According to HSE06, PdPtBr6 (R-3) has a volume of 26 A^3/atom.

According to LDA, Mg₆GeO₈ (Fm3̄m) has a volume of 10 A^3/atom.

According to PET-OMAD-S+D3(BJ) (machine-learned potential), Sr₃S₂Te (P3̄m1) has a compression modulus of 50 GPa.

According to PBEsol on HSE06 bands+SOC, ScIn₂N₃ (Imm2) has a one-third of the trace of the electron mobility tensor at 300 K of 661.1 cm²/(V s) and a direction-averaged hole drift mobility at 300 K of 28.41 cm²/(V s).

According to vdW-DF3-opt2, SrMg₂Au (Cmcm) has a volume of 26 A^3/atom.

According to SevenNet-0 (machine-learned potential), CsCl-type RhIn (Pm3̄m) (-1% biaxial strain in the (001) plane) has a volume of 17 A^3/atom. Experimentally, unstrained RhIn (Pm-3m) has a volume of 16.32 Å³/atom (diffraction).

According to BEEF-vdW, rhombohedral arsenic tritelluride has a volume of 30 A^3/atom. When As2Te3 (C2/m) is measured, the volume is 28.25 Å³/atom (diffraction).

At the HSEsol level, GdPdZn₂Al (Imm2) shows a density of states within about 0.2 eV of the Fermi energy of 0.446 states/eV per atom, a spin polarization P close to the Fermi level of 1.21 % and a maximum spin magnetic moment on a single atom of 7.170 μB.

According to PET-OMat-S (machine-learned potential), Ca2Ge (Fm-3m) (remark: without LO-TO splitting) has a maximum zone-center phonon frequency (no LO-TO splitting) of 182 cm-1.

According to EAM (force field), Zr2Pt (Immm) has a compression modulus of 126 GPa.

At the SCAN+rVV10 level, MgHgS₂ (Pmc2₁) shows a volume of 24 A^3/atom.

At the vdW-DF-cx level, Ga₂Al₃P₃Sb₂ (R3m) (remark: doubtful: it includes the strain energy of another functional's geometry) shows a formation enthalpy of -0.3 eV per atom.

According to r2SCAN, Na₄AuI₂Cl (P2/m) has a formation enthalpy of -1.3 eV per atom.

At the r2SCAN level, AgIn4AlSe8 (P-42m) shows an orientationally averaged effective hole mass (harmonic average) of 1.033 m_0.

At the LDA level, anatase titania (I4₁/amd) (+1.6% biaxial strain in the (001) plane) shows a volume of 11 A^3/atom. In experiments on unstrained TiO2 (I41/amd), the volume is 11.36 Å³/atom (diffraction).

At the HSE06+D3 level, YHS2 (Pmn21) shows a computed band-gap energy of 3.3 eV.